When trigonal AlSiTe3 (P-31m) is calculated with r2SCAN+rVV10, the density is 4.97 g/cm³, the energy above competing phases is -14 meV/atom and the cohesive energy is 3.52 eV/atom.
We ran r2SCAN+rVV10 on Cd3ClF5 (R-3m) and found that its energy of formation is -2.34 eV per atom.
We ran r2SCAN+U on rhombohedral Sr3Ga2O6 (R3c) and found that its energy of formation is -2.73 eV per atom.
We ran hybrid DFT (HSE06) on cubic IrBe4Al (F-43m) and found that its calculated band gap is 1.18 eV.
We ran DFT (r2SCAN) on orthorhombic Ta3GaSi (Pmc2_1) and found that its energy of formation is -0.52 eV per atom.
We ran r2SCAN+rVV10 on orthorhombic BiSb3O4Br4 (Amm2) and found that its step in the vacuum level across a free layer is 0.34 eV.
When tetragonal ErAsSe (P4/nmm) is calculated with r2SCAN+rVV10 (remark: 4f moments left out), the net moment is 0.00 μB per atom.
As measured, AgNbO3 (Pbcm) has a volume of 12.15 Å³/atom (292 K, diffraction). When rhombohedral silver niobium oxide (AgNbO3) (R3c) is calculated with hybrid DFT (HSE06), the volume is 12.3 Å³ per atom.
When orthorhombic Cu2GeTeS2 (Imm2) is calculated with DFT (r2SCAN), the density is 5.19 g/cm³, the energy above competing phases is 25 meV/atom and the cohesive energy is 3.60 eV/atom.
We ran r2SCAN+rVV10 on Mo3Se4 (P63/m) and found that its shear modulus is 46 GPa and its Young's modulus is 115 GPa.
We ran DFT (r2SCAN) on tetragonal Cu6TaNbTe8 (P-4m2) and found that its net moment is 0.00 μB per atom.
Experimentally, Sc2Se3 (Fddd) has a band gap of 2.13 eV and a density of 4.55 g/cm³ (Sc2S3 type, orthorhombic, 298 K). We ran hybrid DFT (HSE06) on orthorhombic scandium sesquiselenide (Sc2Se3) (Fddd) and found that its calculated least direct gap is 1.48 eV, its calculated band gap with spin-orbit coupling is 1.30 eV, its density is 4.48 g/cm³ and its energy above competing phases is -120 meV/atom.
When In7IrSe20 (P1) is calculated with r2SCAN+rVV10, the shear modulus is 11 GPa and the Young's modulus is 27 GPa.
When the orthorhombic Mn3Fe13 (110) surface (Amm2) is calculated with DFT (r2SCAN), the surface energy is 2.10 J/m².
When monoclinic Sr3W2O9 (C2/c) is calculated with r2SCANh, the calculated least direct gap is 4.17 eV, the density is 7.15 g/cm³ and the energy above competing phases is 20 meV/atom.
When hexagonal Ti4AlSiN2 (P-6m2) is calculated with DFT (r2SCAN), the bulk modulus is 178 GPa.
When interstitial Cl (Cl_i) in tetragonal Nb8Ni2PdSb4 (I-42m) is calculated with DFT (r2SCAN), the volume that one added Cl atom takes up is 18.6 Å³ and the change of the cell's net moment with one Cl atom added is 0.00 μB.
When HfRu (Pm-3m) is measured, the formation enthalpy is -183.6 kJ/mol (calorimetry). When B2 HfRu is calculated with DFT (r2SCAN), the energy of formation is -0.86 eV per atom.
We ran derived from a search for surface states (r2SCAN) on Ge2N3H (Cmc21) and found that its share of the crystal's semilocal gap that the face keeps is 84 %.
When tetragonal LaCoSb2 (P4/nmm) is calculated with DFT (r2SCAN), the volume is 24.8 Å³ per atom.
In the lab, GdBiO3 (fluorite-type cubic, Fm-3m) shows a band gap of 2.25 eV (powder, UV-Vis diffuse reflectance). We ran hybrid DFT (HSE06) on GdBiO3 (R-3) and found that its calculated band gap is 3.89 eV.
We ran r2SCAN+rVV10 on monoclinic CuCd2GaSe2S2 (Cm) and found that its bulk modulus is 59 GPa.
We ran DFT (r2SCAN) on orthorhombic V3B4 (Immm) and found that its elongation of the equilibrium shape is 1.07, its flatness of the equilibrium shape is 1.05, its mean surface energy of the equilibrium shape is 3.22 J/m², its formation energy of a 5 nm particle is -0.653 eV per atom and its sphericity of the equilibrium shape is 0.91.
When Ca26Mg(O2)27 (I4/mmm) is calculated with DFT (r2SCAN), the energy of formation is -2.05 eV per atom.